Within r2SCAN, averaged at 300 K, hexagonal BaZnBe2O4 (P-62c) is found to have a direction-averaged hole mass of 1.52 m0. Within r2SCAN+rVV10, monoclinic LiInGeTe4 (Pc) is found to have a calculated energy band gap of 0.99 eV. Within r²SCAN, Sc7Zr10Ru3 (P1) is found to have a mass per unit volume of 5.95 g/cc, a formation energy ΔEcp relative to the most competing phases of 139 meV atom⁻¹, a cohesive energy of 5.30 eV/atom and an electronic DOS g(EF) of 1.05 per eV per atom. Within HSE06, AgMoO2(AsO4) (Pbca) is found to have a calculated energy band gap of 2.90 eV. orthorhombic Nb4SiTe4 (Pbam) was studied in r²SCAN, where its calculated energy band gap equals 0.00 eV. monoclinic Ca2(CN2)F2 (P2/m) was studied in HSE06, where its calculated energy band gap equals 5.46 eV. Within r2SCAN with independent particles and r2SCAN+rVV10's gap, at long wavelengths, SrSnSeS (Pmm2) (gap: own, wavelength: 589, thickness: 500) is found to have a static refractive index in the independent-particle approximation of 3.47 and a Δn(ω→0) in the IPA of 0.899. Sc2TaWC4 (R-3m) was studied in r²SCAN, where its mass per unit volume equals 9.16 g/cc, its formation energy ΔEcp relative to the most competing phases equals -7 meV atom⁻¹, its cohesive energy equals 7.46 eV/atom and its electronic DOS g(EF) equals 0.29 per eV per atom. tetragonal TiNbAu (P4/nmm) was studied in r²SCAN, where its mass per unit volume equals 10.85 g/cc, its formation energy ΔEcp relative to the most competing phases equals 8 meV atom⁻¹, its cohesive energy equals 5.16 eV/atom and its electronic DOS g(EF) equals 0.87 per eV per atom. tetragonal NaRu2P2 (I4/mmm) was studied in PBEsol, where its ρ(300 K) for 8 nm × 8 nm wire equals 42.4 μΩ-cm. SnSO4 (Pnma) was studied in r2SCAN+rVV10, where its frequency of the lowest-lying optic mode at the zone centre equals 36 cm⁻¹, its frequency of the highest optical mode at the Γ point (LO–TO splitting included) equals 1245 cm⁻¹ and its lowest principal value of static εr equals 11.06. trigonal PaOs2P2 (P-3m1) was studied in the learned potential PET-MAD, at its own relaxed structure and not DFT's, where its volume after relaxation with a machine learning potential equals 17.29 A^3/atom, its formation energy from a machine learning potential at its own optimized geometries equals -0.767 eV/atom and its MLIP energy above competing phases (MLIP-relaxed structures) equals 118 meV atom⁻¹. Within an optimally tuned hybrid (PBE-based), orthorhombic K2PtP2 (Cmcm) is found to have a tuned fraction of short-range exact exchange of 19.6 % and a spread of the Wannier function used for tuning of 1.33 Å². Within r²SCAN, rhombohedral AcBO3 (R3m) (remark: without LO-TO splitting) is found to have a top zone-centre optical mode of 1266 cm⁻¹. RbIn3Ga2Te8 (C2/m) was studied in r2SCAN+rVV10, where its calculated smallest direct band-gap energy Eg,dir equals 0.55 eV. Within r²SCAN, orthorhombic KIO3 (Pna2_1) is found to have a mass per unit volume of 4.00 g/cc and a cohesive energy of 3.12 eV/atom. Experiment gives KIO3 (monoclinic) a density of 3.89 g/cm³ (298 K). cubic Sc3TiS4 (Pm-3m) was studied in r²SCAN, where its largest site-resolved magnetic moment equals 1.45 μB, its magnetisation μ0M equals 0.00 T, its magnitude of the spin polarisation of the Fermi-level density of states equals 0.0 % and its min(E_non-FM) − EFM equals -191.4 meV per magnetic atom. orthorhombic NaSrSb (Pnma) was studied in r2SCAN+rVV10, where its largest principal effective mass of holes equals 1.43 m0, its VB1–VB2 splitting at the VBM equals 0.00 eV, its minimum CB to CB+1 separation ΔE_min around the CBM equals 0.00 eV, its smallest separation ΔE_min to the next band for near-edge hole states equals 0.00 eV and its averaged effective mass of the heavier carrier type (electron or hole) equals 0.68 m0. Within r²SCAN, hexagonal Zr6CoIn2 (P-62m) is found to have a ΔHf of -0.30 eV/atom. trigonal KNa3S2O8 (P-3) was studied in a learned potential, harmonic, on a structure that the potential relaxed and DFT didn't, where its lowest zone-center optical phonon frequency (MLIP, imaginary shown as negative) equals 75 cm⁻¹, its highest zone-centre mode wavenumber from an ML force field neglecting LO/TO splitting equals 1234 cm⁻¹, its lowest cell-doubling zone-boundary phonon frequency (MLIP, imaginary modes shown as negative) equals -12 cm⁻¹ and its maximum phonon frequency (machine-learning potential) equals 1281 cm⁻¹. Within r²SCAN, triclinic In2(BF4)F (P-1) is found to have a mean atomic volume of 17.7 A^3/atom. low-cristobalite AlPO4 (C222_1) was studied in r²SCAN, where its electronic part of the relative permittivity (εel) equals 2.15, its frequency of the lowest-lying optic mode at the zone centre equals 49 cm⁻¹ and its frequency of the highest optical mode at the Γ point (LO–TO splitting included) equals 1259 cm⁻¹. In the lab, AlPO4 (P3221) shows an electronic permittivity of 2.32 (in the basal plane, optical value quoted from Weber's handbook). monoclinic HgSb2S4 (C2/m) was studied in r2SCAN+rVV10, where its mass per unit volume equals 5.03 g/cc and its cohesive energy equals 2.84 eV/atom. Within r²SCAN, tetragonal Pt5CdP (P4/mmm) is found to have an intrinsic resistivity at 300 K of 15.4 μΩ-cm.